## AuCd-type MoPt
RPBE results
remark: not checked against measurements
electron-phonon coupling parameter: 0.478
λ_tr along the a axis: 0.481
transport e-ph coupling strength in the b direction, λ_tr,b: 0.624
λ_tr along the c axis: 0.462
logarithmically averaged phonon energy ħω_log: 17.6 meV

## CsCl-type RuSi
r²SCAN results
remark: not checked against measurements
electron-phonon coupling parameter: 0.147
transport e-ph coupling strength λ_tr: 0.145
logarithmically averaged phonon energy ħω_log: 19.6 meV

## α-Al3Y
RPBE results
remark: not checked against measurements
electron-phonon coupling parameter: 0.283
λ_tr along the a axis: 0.281
λ_tr along the c axis: 0.301
logarithmically averaged phonon energy ħω_log: 21.2 meV

## YCo2Si2 in I4/mmm
RPBE results
remark: not checked against measurements
electron-phonon coupling parameter: 0.186
λ_tr along the a axis: 0.199
λ_tr along the c axis: 0.209
logarithmically averaged phonon energy ħω_log: 24.6 meV

## Ti2PbC in P63/mmc
RPBE results
remark: not checked against measurements
electron-phonon coupling parameter: 0.338
λ_tr along the a axis: 0.377
λ_tr along the c axis: 0.391
logarithmically averaged phonon energy ħω_log: 24.4 meV

## SrCu2Ga in R-3m
r²SCAN results
remark: not checked against measurements
electron-phonon coupling parameter: 0.450
λ_tr along the a axis: 0.475
λ_tr along the c axis: 0.565
logarithmically averaged phonon energy ħω_log: 10.0 meV

## rock-salt LuS in Fm-3m
GGA-PBEsol results
remark: not checked against measurements
electron-phonon coupling parameter: 0.684
transport e-ph coupling strength λ_tr: 0.949
logarithmically averaged phonon energy ħω_log: 11.5 meV

## CuAu-type LiBi
GGA-PBEsol results
remark: not checked against measurements
electron-phonon coupling parameter: 0.563
λ_tr along the a axis: 0.618
λ_tr along the c axis: 0.633
logarithmically averaged phonon energy ħω_log: 8.20 meV
lab value: electron–phonon coupling constant 0.66 (by McMillan's formula, inverted McMillan formula)

## AuGa2 in Fm-3m
RPBE results
remark: not checked against measurements
electron-phonon coupling parameter: 0.610
transport e-ph coupling strength λ_tr: 0.547
logarithmically averaged phonon energy ħω_log: 8.52 meV
lab value: electron–phonon coupling constant 0.442 (fluorite, single crystal, by McMillan's formula, from measured Tc, assuming mu* = 0.1)

## beta-ZrSi
RPBE results
remark: not checked against measurements
electron-phonon coupling parameter: 0.160
λ_tr along the a axis: 0.153
transport e-ph coupling strength in the b direction, λ_tr,b: 0.161
λ_tr along the c axis: 0.159
logarithmically averaged phonon energy ħω_log: 24.2 meV

## FeB-type TiSi in Pnma
RPBE results
remark: not checked against measurements
electron-phonon coupling parameter: 0.117
λ_tr along the a axis: 0.117
transport e-ph coupling strength in the b direction, λ_tr,b: 0.121
λ_tr along the c axis: 0.116
logarithmically averaged phonon energy ħω_log: 28.5 meV

## RhBe in Pm-3m
r²SCAN results
remark: not checked against measurements
electron-phonon coupling parameter: 0.364
transport e-ph coupling strength λ_tr: 0.475
logarithmically averaged phonon energy ħω_log: 22.3 meV

## SrPd5 in P6/mmm
RPBE results
remark: not checked against measurements
electron-phonon coupling parameter: 0.341
λ_tr along the a axis: 0.346
λ_tr along the c axis: 0.405
logarithmically averaged phonon energy ħω_log: 10.1 meV

## Li2RhGa in F-43m
GGA-PBEsol results
remark: not checked against measurements
electron-phonon coupling parameter: 0.290
transport e-ph coupling strength λ_tr: 0.306
logarithmically averaged phonon energy ħω_log: 16.7 meV

## beta-MoB in Cmcm
RPBE results
remark: not checked against measurements
electron-phonon coupling parameter: 0.581
λ_tr along the a axis: 0.613
transport e-ph coupling strength in the b direction, λ_tr,b: 0.576
λ_tr along the c axis: 0.629
logarithmically averaged phonon energy ħω_log: 28.5 meV

## epsilon-NiIn in P6/mmm
RPBE results
remark: not checked against measurements
electron-phonon coupling parameter: 0.204
λ_tr along the a axis: 0.218
λ_tr along the c axis: 0.207
logarithmically averaged phonon energy ħω_log: 13.8 meV